Simulation summary

Formula & Space group & System & Method & Remark & Work function [eV] & observed \\
\hline
ordered Hf0.75Ti0.25P & P3m1, no. 156 & (11-20) slab, slab thickness = 9.0 Å & GGA-PBEsol & - & 4.07 & - \\
WTi5Ge2Si2 & Cmmm, no. 65 & (100) slab, slab thickness = 5.3 Å & r²SCAN & - & 3.86 & - \\
YS & - & slab model of the (001) surface, ≈11 Å thick, Y → Mn substitution at the outermost Y sites & GGA-PBEsol & - & 4.32 & - \\
AgTi3Te6 & R-3, no. 148 & (10-10) slab, slab thickness = 7.6 Å & HSE12s & - & 4.76 & - \\
Al5Rh6Hf & Cmmm, no. 65 & (010) slab, slab thickness = 18.9 Å & GGA-PBEsol & - & 4.99 & - \\
V4Ru4Ir5 & I4/m & (101) surface, 10.5 Å film & r²SCAN & - & 4.58 & - \\
SnBeSb2 & I-42d, no. 122 & (110) slab, slab thickness = 6.4 Å & GGA-PBEsol & - & 4.73 & - \\
InCuRhZr & F-43m, no. 216 & (110) slab, slab thickness = 9.1 Å & GGA-PBEsol & - & 4.04 & - \\
CoNbGe & Pnma, no. 62 & (100) slab, slab thickness = 9.4 Å & HSE03 & - & 4.71 & - \\
PdLaSb2 & - & slab model of the (100) surface, ≈9 Å thick, Sb → Sn substitution at the outermost Sb sites & GGA-PBEsol & - & 3.67 & - \\
InAgPd2Sc4 & R-3m, no. 166 & (10-10) slab, slab thickness = 4.1 Å & HSE & - & 3.24 & - \\
Al3Pd2RhHf3 & - & slab model of the (10-10) surface, ~12 Å thick, indexed on the ordered crystal's axes & r²SCAN & - & 4.00 & - \\
Ni5Ge & Cmmm, no. 65 & (010) slab, slab thickness = 10.4 Å & HISS & doubtful & 4.35 & - \\
AlB2-type ZrB2 & P6/mmm, no. 191 & (10-11) slab, slab thickness = 8.6 Å & r²SCAN & - & 4.17 & ZrB2 (P6/mmm): work function = 3.67 eV (extrapolated to 0 K; increases linearly with temperature, thermionic emission) \\
AlNi & P3m1, no. 156 & (11-20) slab, slab thickness = 6.8 Å & GGA-PBEsol & - & 4.40 & AlNi (Pm-3m): work function = 4.8 eV (single crystal, (110) face) \\
FePt2 & - & (10-10) film, about 15 Å thick, with Mn for the outermost Fe & r²SCAN & - & 4.39 & - \\
Zn2Fe & Cmcm, no. 63 & (001) slab, slab thickness = 12.6 Å & r²SCAN & - & 4.71 & - \\
In5ZnLa6 & Cmmm, no. 65 & (010) slab, slab thickness = 16.4 Å & GGA-PBEsol & doubtful: the cells may differ in a second way, such as a distortion that only some of them made, so their differences needn't come from the stated change & 3.07 & - \\
Al2NbZr3C2 & P3m1, no. 156 & (11-20) slab, slab thickness = 4.8 Å & r²SCAN & - & 3.51 & - \\
Sr2AlO4 & I4/mmm & (001) surface, 12.4 Å film & HSE & - & 4.67 & - \\
Rh2LaSi2N & I4/mmm, no. 139 & (100) slab, slab thickness = 8.0 Å & r²SCAN & - & 3.97 & - \\
In3CuLa & I4mm, no. 107 & (100) slab, slab thickness = 6.8 Å & GAM & - & 3.67 & - \\
Y2PtTe & R3m & (11-20) surface, 8.3 Å film & HSE & - & 3.32 & - \\
In3Pd7 & C2/m, no. 12 & (110) slab, slab thickness = 7.8 Å & r2SCAN+SOC & - & 4.47 & - \\